crystal	space group	system	functional	remark	result	expt.
KLiTa2O6	Pmm2	-	PBE	doubtful	directionally averaged hole effective mass (harmonic mean) 1.691 m_0	-
zinc-blende gallium arsenide	F-43m	-	GFN1-xTB (tight binding)	-	cell volume per atom 24 Å³ per atom	volume 22.59 Å³/atom (diffraction)
calcium fluoride	Pnma	-	HSE06@PBE	-	theoretical minimum direct energy gap 9.962 eV	CaF2 (Fm-3m): smallest direct gap 12.1 eV (far-UV reflectance)
SnHfO4	P-421m	ε_[110] = -1.5%, uniaxial	SevenNet-0 (machine-learned potential)	-	cell volume per atom 13 Å³ per atom	-
SnSi2O6	C2	-1.5% biaxial strain in the (001) plane	HSE06@PBE	-	theoretical minimum direct energy gap 5.456 eV	-
AuMn2TiO4	Pmmm	-	PBEsol	-	theoretical VBM–CBM gap 0.0 eV	-
W6GaAl	Pm-3	ε_[110] = -2.4%, uniaxial	PET-MAD-S 1.6 (machine-learned potential)	-	energy relative to the unstrained structure 8.224 meV atom⁻¹; uniaxial stress σ (positive in tension) -7.275 GPa	-
TiWO5	Pmn21	shear strain of +2.25% between the [010] and [100] directions	r²SCAN	-	energy relative to the unstrained structure 1.266 meV atom⁻¹; τ_shear 1.364 GPa	-
In5AlN6	P3m1	-	PBE	-	cell volume per atom 15 Å³ per atom	-
Li6CS	P-6m2	under biaxial strain of +1.5% in the (0001) plane	PBEsol	-	density of electronic states g(E) within roughly 0.2 eV on either side of the Fermi level 0.105 states/eV per atom; energy relative to the unstrained structure 1.811 meV atom⁻¹; average in-plane stress (tensile positive) 1.694 GPa	-
NbWS4	Cm	ε_[010] = -3%, uniaxial	r2SCAN+D3(BJ)	-	cell volume per atom 18 Å³ per atom	-
CuCoCrO4	Cmcm	-	PBE+U	-	formation energy per atom -1.4 eV per atom	-
Ge2Sc2Te5	Cm	-	MACE-MPA-0 (machine-learned potential)	-	bulk modulus K 30 GPa	-
GdAgSSe	I41md	-	PBEsol	-	a 5.514 Å; unit-cell edge length c 11.95 Å; D_calc 6.876 g cm⁻³; mean nearest-neighbour distance 2.664 Å	-
SnGe7	P3m1	-	PET-MAD-S 1.6 (machine-learned potential)	-	cell volume per atom 25 Å³ per atom	-
Pb3Sn	C2/m	-	PBE	-	D(EF) 0.514 states/eV per atom	-
alpha-quartz GeO2	P3221	+1.5% uniaxial strain along [1-100]	PBE	-	energy relative to the unstrained structure 0.438 meV atom⁻¹; uniaxial stress σ (positive in tension) 0.696 GPa	-
potassium aluminate	Fd-3m	-	PBEsol	-	bulk modulus K 96 GPa	-
Pt2Pd2GeSi	Cm	-2.4% uniaxial strain along [010]	r²SCAN	-	density of electronic states g(E) within roughly 0.4 eV on either side of the Fermi level 0.295 states/eV per atom; energy relative to the unstrained structure 3.110 meV atom⁻¹; uniaxial stress σ (positive in tension) -2.595 GPa	-
Ge9Si	I-4m2	-	PET-OMAD-S (machine-learned potential)	-	elastic stiffness coefficient c44 50.92 GPa; Poisson's ratio (Hill) 0.245; theoretical Vickers hardness (Hv, empirical model) 6.199 GPa; aggregate compressional wave velocity VP 4.911 km s⁻¹; isotropic aggregate VS 2.854 km s⁻¹; elastic-constant Debye temperature TD 334.1 K	-
4H-silicon carbide	P63mc	under biaxial strain of -4.5% in the (0001) plane	PET-OMat-S (machine-learned potential)	-	cell volume per atom 10 Å³ per atom	unstrained SiC (27-layer polytype, R3m): volume 10.34 Å³/atom (diffraction)
NbAs	I41md	+2.4% uniaxial strain along [001]	TPSS	-	energy relative to the unstrained structure 4.704 meV atom⁻¹; uniaxial stress σ (positive in tension) 3.552 GPa	-
MnFe2Ni9	P4/mmm	under biaxial strain of -1.5% in the (110) plane	revPBE	-	density of electronic states g(E) within roughly 0.4 eV on either side of the Fermi level 0.786 states/eV per atom; spin polarisation in the vicinity of the Fermi level -34.20 %; max. atomic spin moment ms 3.153 μB	-
BaSrPb2O6	P4/mmm	-	RPBE	-	theoretical VBM–CBM gap 0.0 eV	-
NaFe4Sb12	Im-3	-	r²SCAN	-	theoretical VBM–CBM gap 0.0 eV	band gap 0 eV (a metal, no gap)
α-tungsten	-	under biaxial strain of -4.5% in the (001) plane	PET-OMat-S (machine-learned potential)	-	cell volume per atom 15 Å³ per atom	unstrained W (Im-3m): volume 15.85 Å³/atom (298 K, diffraction)
In2B3P5	Fmm2	0.5 GPa	rev-vdW-DF2	-	density of electronic states g(E) within roughly 0.2 eV on either side of the Fermi level 0.080 states/eV per atom	-
In	I-43d	-1% biaxial strain in the (001) plane	PBEsol	doubtful: the k-mesh, or the interpolation on it, may be too coarse	density of electronic states g(E) within roughly 0.2 eV on either side of the Fermi level 0.491 states/eV per atom	-
Mg3SbBi	P3m1	under biaxial strain of -1.6% in the (0001) plane	MACE-MPA-0 (machine-learned potential)	without LO-TO splitting	highest Γ-point phonon frequency 230 1/cm	-
niobium diselenide	-	2D slab	PBEsol	-	electron work function 5.6 eV	-
CuPt-type InGaAs2	-	-1.5% biaxial strain in (0001), no Poisson relaxation	PBE	-	energy relative to the unstrained structure 5.119 meV atom⁻¹; average in-plane stress (tensile positive) -2.066 GPa	-
Al3Ta3As8	P-6	-	PBEsol	-	cell volume per atom 24 Å³ per atom	-